Compound, Space group, Case, experiment, Functional, Incompressibility [GPa]
InAl2N3, P3m1, -, -, MACE-MPA-0 (machine-learned potential), 177
MgCdZnO3, Cm, -, -, SevenNet-l3i5 (machine-learned potential), 112
L12 Pt3Mn, Pm-3m, -, -, DFT (PBE), 217
molybdenum arsenide MoAs, I4_1md, keeping the NbAs lattice, -, PET-OMAD-S (machine-learned potential), 131
Cd2GeSiN4, Pc, -, -, SevenNet-0 (machine-learned potential), 155
GeTiO3, Pm-3m, -, -, MACE-MPA-0 (machine-learned potential), 157
strontium calcium oxide SrCaO2, P4/mmm, -, -, DFT (PBEsol), 103
Li, Im-3m, b.c.c. input cell, bulk modulus 11.5 GPa (compressibility), PW91, 14
Pb3BPO3, P6_3/mmc, -, -, r2SCAN+rVV10, 57
rock-salt PbTe, Fm-3m, -, "bulk modulus 41 GPa (cubic, polycrystal, 293 K)", PET-OMat-S (machine-learned potential), 37
niobium carbide NbC, P-6m2, -, NbC (Fm-3m): bulk modulus 300 GPa (room-temperature experiment of Brown et al. 1966), MACE-MPA-0 (machine-learned potential), 339
α-SnO, -, initial space group Cmce, bulk modulus 35 GPa, r2SCAN+D3(BJ)-ATM, 43
Ga5Al2P2As5, R3m, -, -, GFN1-xTB (tight binding), 60
Ta4CN, P31m, -, -, PET-MAD-S 1.6 (machine-learned potential), 254
hafnium tantalum carbide HfTaC2, C2/m, ordered C2/m structure, -, PET-OMAD-S (machine-learned potential), 268
tin nitride Sn3N4, I-43d, -, "Sn3N4 (Fd-3m): bulk modulus 158 GPa (powder, high-pressure X-ray diffraction in argon)", r2SCAN meta-GGA, 92